Calculated properties

Within HSE06, Zn2V3O8 (space group P63mc) is found to have an average volume per atom of 10.6 A^3/atom.
Within r²SCAN, Zr4MoZn3 (space group P4/mmm) is found to have an average volume per atom of 18.6 A^3/atom.
orthorhombic Ta2SbO6F (space group Imma) was studied in r²SCAN, where its average volume per atom equals 14.2 A^3/atom.
Within r²SCAN, orthorhombic VHf2C3 (space group Immm) is found to have an average volume per atom of 11.3 A^3/atom.
orthorhombic Sn4Mg4La3 (space group Immm) (treated as non-magnetic) was studied in r²SCAN, where its average volume per atom equals 27.7 A^3/atom.
Na6Ag7 (space group R-3m) was studied in r²SCAN, where its average volume per atom equals 21.9 A^3/atom.
orthorhombic ErSi (space group Cmcm) was studied in r²SCAN, where its average volume per atom equals 20.8 A^3/atom. In the lab, it shows a volume of 20.49 Å³/atom (diffraction).
Within r²SCAN, orthorhombic Ga3PdCa2 (space group Imm2) (treated as non-magnetic) is found to have an average volume per atom of 21.6 A^3/atom.
monoclinic Ga3Fe2Mn4 (space group C2/m) was studied in r²SCAN, where its average volume per atom equals 13.1 A^3/atom.
orthorhombic VTi2O5 (space group Cmcm) was studied in r2SCAN+U, where its average volume per atom equals 11.6 A^3/atom.
Mn3(AsO4)2 (space group P21/c) was studied in r2SCAN+U, where its average volume per atom equals 13.2 A^3/atom. In experiments on Mn3(AsO4)2 (P21/c), the volume is 13.01 Å³/atom (293 K, diffraction).
Within r²SCAN, cubic MgK6H8 (space group Fm-3m) is found to have an average volume per atom of 21.0 A^3/atom.
Within rev-vdW-DF2, orthorhombic InAsSe3 (space group Cmc2_1) is found to have an average volume per atom of 24.9 A^3/atom.
CsCl-type GaRu was studied in r²SCAN, where its average volume per atom equals 13.5 A^3/atom. When it is measured, the volume is 13.64 Å³/atom (diffraction).
tetragonal Ga4CoTbGe (space group P4/mmm) was studied in r²SCAN, where its average volume per atom equals 17.1 A^3/atom.
GaAl7O12 (space group R-3) was studied in r²SCAN, where its average volume per atom equals 8.6 A^3/atom.
orthorhombic Cu2Li (space group Immm) was studied in r²SCAN, where its average volume per atom equals 11.8 A^3/atom.
Within LDA, cubic CoHf2 (space group Fd-3m) is found to have an average volume per atom of 16.9 A^3/atom.
LiVF5·H2O (space group C2) was studied in r2SCAN+U, where its average volume per atom equals 11.4 A^3/atom.
YSb3 (space group P63/mmc) (no spin) was studied in r²SCAN, where its average volume per atom equals 27.2 A^3/atom.
Cu5V2O10 (space group P-1) was studied in r2SCAN+U, where its average volume per atom equals 12.1 A^3/atom. In experiments on Cu5V2O10 (P21/c), the volume is 11.50 Å³/atom (diffraction).
Within r2SCAN+rVV10, tetragonal MgNaAs (space group P4/nmm) is found to have an average volume per atom of 22.6 A^3/atom. As measured, it has a volume of 23.26 Å³/atom (diffraction).
triclinic MnAgF6 (space group P-1) was studied in HSE06, where its average volume per atom equals 13.6 A^3/atom.
Within r2SCAN+rVV10, pyrite-type PbO2 is found to have an average volume per atom of 12.8 A^3/atom. In the lab, PbO2 (P42/mnm) shows a volume of 13.88 Å³/atom (diffraction).
hexagonal Ga2Y (space group P6/mmm) was studied in r2SCAN+rVV10, where its average volume per atom equals 20.6 A^3/atom. Experiment gives Ga2Y (P6/mmm) a volume of 21.10 Å³/atom (diffraction).
Within r²SCAN, hexagonal Sn3CuNb5 (space group P6_3/mcm) is found to have an average volume per atom of 18.3 A^3/atom.
LiAu3In (space group Cm) was studied in r²SCAN, where its average volume per atom equals 17.4 A^3/atom.
triclinic PbAgF6 (space group P-1) was studied in r2SCANh, where its average volume per atom equals 15.3 A^3/atom.
Within r2SCAN+rVV10, tetragonal SnZnAg2Te4 (space group I-4) is found to have an average volume per atom of 31.6 A^3/atom.
Within r2SCAN+rVV10, cubic Cs2GeBr6 (space group Fm-3m) is found to have an average volume per atom of 33.3 A^3/atom.
rhombohedral PbSiF6 (space group R-3m) was studied in r²SCAN, where its average volume per atom equals 12.1 A^3/atom.
zircon-type HfSiO4 was studied in HSE06, where its average volume per atom equals 10.8 A^3/atom. Experiment gives it a volume of 10.73 Å³/atom (diffraction).